Simulation summary

formula; symmetry; system; method; remark; calculated energy gap [eV]; experiment
monoclinic Zn2Ti3TaSi2; C2/m, no. 12; -; GGA-PBEsol; -; 0.0; -
GaScAl2O6; R3; -2.25% biaxial strain in the (0001) plane, other dimensions held; AM05; -; 5.3; -
monoclinic Ge2Sb2Te5; Cm, no. 8; uniaxial [001] strain of -3%; r²SCAN; -; 0.0; unstrained Ge2Sb2Te5 (alloy, P-3m1): optical gap = 0.57 eV (optical measurement)
Cu2O; Pn-3m; -0.75% biaxial strain in the (001) plane; BLYP; -; 0.5; unstrained Cu2O (Pn-3m): band gap = 2.2 eV (0 K)
trigonal GaInN2; P3m1, no. 156; -; HSE06@PBE; -; 1.3; In0.5Ga0.5N (alloy, wurtzite, P63mc): band gap = 1.75 eV (film, 295 K, optical absorption)
SnSi4C5; R3m; -; PBE+D3(BJ); -; 1.1; -
trigonal ZnCdCaO3; P3m1, no. 156; -; HSE06@PBE; -; 1.9; -
hexagonal AuK5PSb; P63mc, no. 186; in the unit cell of K5AuPAs; LDA; -; 0.8; -
orthorhombic Ni2GeSi; Pmc21, no. 26; uniaxial [100] strain of +3%; GGA-PBEsol; -; 0.0; -
monoclinic Cu2OSe; C2, no. 5; -; GGA-PBE; -; 0.0; -
tetragonal HgLi2I4; P-42m, no. 111; -; HSE; -; 2.6; -
hexagonal ZrHf; P-6m2, no. 187; (0001) biaxial strain, ε∥ = +3%, ε⊥ = 0; GGA-PBEsol; -; 0.0; -
orthorhombic PbSe; Cmcm, no. 63; -; r²SCAN; -; 1.1; PbSe (Fm-3m): band gap = 0.28 eV (300 K)
tetragonal ZrHf2Sr3O9; P4/mmm, no. 123; under biaxial strain of +1.5% in the (001) plane; SCAN; -; 3.9; -
hexagonal Pd2FeCrP2; P-62m, no. 189; in the unit cell of CrFeNi2P2; GGA-PBEsol; -; 0.0; -
tetragonal ZnPb2H6; I4/mmm, no. 139; -; HSE; -; 0.0; -
6H-SiC; P63mc; -; HSE06@PBE; -; 2.9; band gap = 3.03 eV (6H, 300 K)
WMoS4; -; sheet, -0.5% biaxial strain in its plane; LDA; -; 1.9; -
BaSrZr2O6; P4/mmm; -1% biaxial strain in the (001) plane; HSE06@PBE; -; 5.1; -
orthorhombic MoWO6; Cmmm, no. 65; -; r²SCAN; -; 0.6; -
CdZn3O4; R3m; -0.75% biaxial strain in the (0001) plane; GGA-PBEsol; doubtful: the gap is so narrow that the bands may be crossed or inverted; 0.0; CdZn3O4 (alloy, P63mc): band gap = 2.46 eV (film, near-band-edge luminescence)
orthorhombic TiPbO3; Amm2, no. 38; under biaxial strain of +1% in the (001) plane; PBE0; -; 4.2; -
monoclinic NbScO4; P21, no. 4; -; HSE; -; 4.2; NbScO4 (P2/c): optical gap = 4.8 eV (from a fit with excitons, not a Tauc plot, at room temperature, by diffuse reflectance, on a powder)
cubic VSc3KP4; P-43m, no. 215; (001) biaxial strain, ε∥ = +2.4%, ε⊥ = 0; LDA; -; 0.0; -